Computed values

trigonal SnBrI in No. 156, keeping the PbBrI lattice / GW (G₀W₀@LDA) / theoretical energy gap: 2.82 eV
monoclinic SnGeO2 in No. 8 / HSE06 hybrid DFT / theoretical energy gap: 2.41 eV
cubic perovskite BaZrO3 / HSE06 hybrid DFT / theoretical energy gap: 4.72 eV; vs measured: band gap 4.76 eV (cubic perovskite, UV-visible transmittance)
rhombohedral Sc2AlGaO6 in No. 146, +2.4% equibiaxial strain in (0001) / DFT (PBE) / theoretical energy gap: 3.95 eV
hexagonal BaHgPbSe3 in No. 174 / DFT (PBE) / theoretical energy gap: 0.92 eV
trigonal Te2MoO9 in No. 164, under 10 GPa / HSE06@PBE / theoretical energy gap: 2.37 eV
C-type Y2O3 / vdW-DF-cx / theoretical energy gap: 4.15 eV; vs measured: band gap 5.6 eV (cubic)
monoclinic SiBr3 in No. 12 / SCAN / theoretical energy gap: 4.52 eV
monoclinic Ru2GeSi in No. 4, -1% equibiaxial strain in (001) / HSE06 hybrid DFT (remark: doubtful: the step to a band edge, which was taken from another method's bands, may not hold here) / theoretical energy gap: 0.56 eV; vs measured: unstrained RuSi0.5Ge0.5 (alloy, P213): band gap 0.2 eV (electrical transport)
trigonal Ge2Si in No. 156, +1.5% strain applied along the [11-20] axis / DFT (PBE) / theoretical energy gap: 0.32 eV
Cs2AgSbBr6 double perovskite, -2% equibiaxial strain in (001) / DFT (PBEsol) / theoretical energy gap: 0.47 eV; vs measured: unstrained Cs2AgSbBr6 (double perovskite, Fm-3m): band gap 1.64 eV (indirect)
As2Se3, sheet / r2SCAN meta-GGA / theoretical energy gap: 1.65 eV
monoclinic Mg2CdHgTe4 in No. 8, +2% equibiaxial strain in (010) / DFT-LDA / theoretical energy gap: 0.54 eV
rhombohedral Mg3ZnO4 in No. 166 / DFT (PBEsol) / theoretical energy gap: 3.06 eV
VSeTe in P-6m2, -3.6% biaxial strain in the (0001) plane, other dimensions held / rev-vdW-DF2 / theoretical energy gap: 0.00 eV
orthorhombic Cu2Se in No. 63, keeping the Cu2S lattice / DFT (PBE) / theoretical energy gap: 0.00 eV; vs measured: unstrained Cu2Se (phase not stated): band gap 1.4 eV (300 K, indirect)
GaN, -0.75% equibiaxial strain in (0001) / DFT (PBEsol) / theoretical energy gap: 1.93 eV; vs measured: unstrained GaN (wurtzite, P63mc): band gap 3.4 eV (optical)
VSi5C6 in P-4m2 / AM05 / theoretical energy gap: 0.00 eV
trigonal WMoS3Se in No. 156, +1.5% equibiaxial strain in (0001) / GFN1-xTB (tight binding) / theoretical energy gap: 1.01 eV
BiMnTe3 in C2/m / HSE06 hybrid DFT / theoretical energy gap: 0.00 eV
In4Al4P4Sb3As in R3m, +0.5% biaxial strain in the (0001) plane / HSE06@PBE / theoretical energy gap: 0.76 eV
L10 NiZn in P4/mmm, -0.8% biaxial strain in the (001) plane / DFT (PBE) / theoretical energy gap: 0.00 eV
tetragonal SrFCl in No. 129, keeping the BaFCl lattice / PBE0@PBE / theoretical energy gap: 7.12 eV
orthorhombic ZrO2 in No. 29 / PBE0 / theoretical energy gap: 6.28 eV; vs measured: ZrO2 (phase not stated): band gap 5.8 eV (indirect)